{"formula": "Mo2AlTaNb4", "sg": "No. 123", "xc": "PBEsol", "density of states within about 0.4 eV of the Fermi level [states/eV per atom]": 0.794}
{"formula": "ZrScSi", "sg": "No. 189", "xc": "r2SCAN+SOC", "density of states within about 0.4 eV of the Fermi level [states/eV per atom]": 0.988}
{"formula": "SrRhAs", "sg": "P213", "case": "(001) surface, 9.7 Å film", "xc": "MACE-MPA-0 (machine-learned potential)", "surface energy [J/m2]": 0.74}
{"formula": "BiZrCd", "sg": "No. 129", "xc": "vdW-DF-cx", "density of states within about 0.4 eV of the Fermi level [states/eV per atom]": 0.501}
{"formula": "Al3V2", "sg": "No. 83", "case": "(110) slab, film 8.5 angstroms in thickness", "xc": "HISS", "theoretical band gap [eV]": 0.00}
{"formula": "Hf3S2SeTe3", "sg": "No. 157", "case": "neutral v_Te, cell size N_atoms = 27", "xc": "HSE06+D3(BJ)", "theoretical widest gap near the Fermi level [eV]": 0.729, "theoretical gap between filled and empty levels [eV]": 0.000}
{"formula": "HfZr2AlN", "sg": "Cmcm", "xc": "HISS", "theoretical band gap [eV]": 0.00}
{"formula": "Pt3Cu", "sg": "R-3m", "case": "(11-20) surface, 8.2 Å film", "xc": "HSE06", "theoretical band gap [eV]": 0.00}
{"formula": "ZnAgSc4", "sg": "No. 123", "case": "(110) slab, film 6.9 angstroms in thickness", "xc": "r2SCAN+rVV10", "surface energy [J/m2]": 1.32}
{"formula": "Ni3Co3Fe2", "sg": "No. 2", "xc": "PBEsol", "volume [Å³/atom]": 10.6}
{"formula": "TiCoSi", "sg": "P21/m", "case": "(010) surface, 3.6 Å film", "xc": "r2SCAN", "remark": "doubtful", "net magnetic moment [μB/atom]": 0.21}
{"formula": "Rb2LiCrBr6", "sg": "P-3m1", "case": "potassium on the rubidium site, 1 in 6", "xc": "r2SCAN+rVV10", "net spin moment of the cell [μB]": 9, "largest spin moment on one atom [μB]": 2.943}
{"formula": "InAgCa2", "sg": "No. 51", "case": "(110) slab, film 9.1 angstroms in thickness", "xc": "HSE06", "theoretical band gap [eV]": 0.00}
{"formula": "Zn2Ca3Ge4", "sg": "No. 12", "xc": "r2SCAN+SOC", "density of states within about 0.2 eV of the Fermi level [states/eV per atom]": 0.182}
{"formula": "double perovskite Ba2ScTaO6", "sg": "Fm-3m", "xc": "HSE06", "lattice constant a [Å]": 8.227, "density [g/cm³]": 7.115, "mean distance to the nearest neighbour [Å]": 2.190, "mean distance from Ba to its 12 nearest neighbours [Å]": 2.909, "observed": "a = 8.226 Å (powder, synchrotron X-ray diffraction)"}
{"formula": "Pt3SSe3Te2", "sg": "No. 8", "case": "Br_Te (site 2 of 2), 1/12 substitution", "xc": "rVV10", "substitution energy [eV]": 0.11}